Simulation summary

We ran PBEsol on PdSc2Si2 in C2/m (remark: without LO-TO splitting) and found that its highest-frequency Γ mode without LO–TO splitting is 426 cm-1.
We ran vdW-DF3-opt1 on PbS2Se2W in P-3m1 (in the SnWS2Se2 lattice) and found that its density of states within about 0.2 eV of the Fermi energy is 0.391 states/eV per atom.
We ran HSE06 on O4SnZr in Pmmm and found that its configurational energy (I41md ordering taken as zero) is -26.56 meV per atom.
When F6InIr in R-3 is calculated with HSE06, the theoretical density is 6.227 g cm⁻³, the ⟨d_NN⟩ is 2.019 Å, the lattice parameter along the a axis is 5.227 Å, the lattice constant c is 14.23 Å and the Ir-site bond length averaged over the 6 nearest neighbours is 2.009 Å.
When Co2GeMg in P4/mmm is calculated with PBEsol+SOC, the density of states within about 0.2 eV of the Fermi energy is 0.505 states/eV per atom and the maximum on-site orbital magnetic moment (absolute value) is 0.001 Bohr magnetons.
In experiments on Pd (fcc, Fm-3m), the density is 12.01 g/cm³. We ran r2SCAN on hcp palladium and found that its theoretical density is 11.74 g cm⁻³, its ⟨d_NN⟩ is 2.742 Å, its lattice parameter along the a axis is 2.742 Å, its lattice constant c is 4.624 Å and its Pd-site bond length averaged over the 12 nearest neighbours is 2.772 Å.
We ran HSE06 on double perovskite Ba2O6SbY and found that its conduction-band effective mass is 0.39 m_e.
In the lab, C8H22N2O20 (P-1) at ambient pressure shows an optical gap of 4.01 eV. When C8H22N2O20 in P-1 (1.5 GPa) is calculated with DSH (remark: doubtful: the cell's symmetry or starting geometry may have kept it from a lower structure), the theoretical band gap E_g is 7.50 eV.
When InTlF6 in P-3 is calculated with HSE06, the configurational energy (R-3 ordering taken as zero) is -1.781 meV per atom.
When O6PbSn2Sr in I-42m is calculated with revTPSS, the theoretical band gap E_g is 1.83 eV.
When Sn4PbHgSe6 in C2/m is calculated with MS-B86bl, the density of states within about 0.4 eV of the Fermi energy is 0.273 states/eV per atom.
Measurements on unstrained Cr2O8Sr3 (R-3m) find a volume of 13.89 Å³/atom (diffraction). We ran r2SCAN on Cr2O8Sr3 in R-3m (under uniaxial strain of +0.75% in the [0001] direction) and found that its volume is 14.0 Å³ per atom.
We ran HSE06+D3 on SrI2 in R-3m and found that its theoretical smallest direct gap is 4.968 eV, its G_Hill is 4.47 GPa, its Young's modulus (Voigt–Reuss–Hill average) is 11.40 GPa, its elastic stiffness constant C11 is 22.42 GPa, its elastic stiffness constant C12 is 6.74 GPa and its elastic stiffness constant C13 is 4.45 GPa.
We ran r2SCAN on Ba3Bi2P4 in C2/c and found that its volume is 32.9 Å³ per atom.
When Zr4NbGa3 in I4/mmm is calculated with PBEsol, the volume is 18.6 Å³ per atom.
We ran LDA on AlAuSc2 in P4/mmm (in the Sc2AuIn lattice) and found that its density of states within about 0.2 eV of the Fermi energy is 0.723 states/eV per atom and its Fermi velocity averaged over the Fermi surface is 3.397 10⁵ m/s.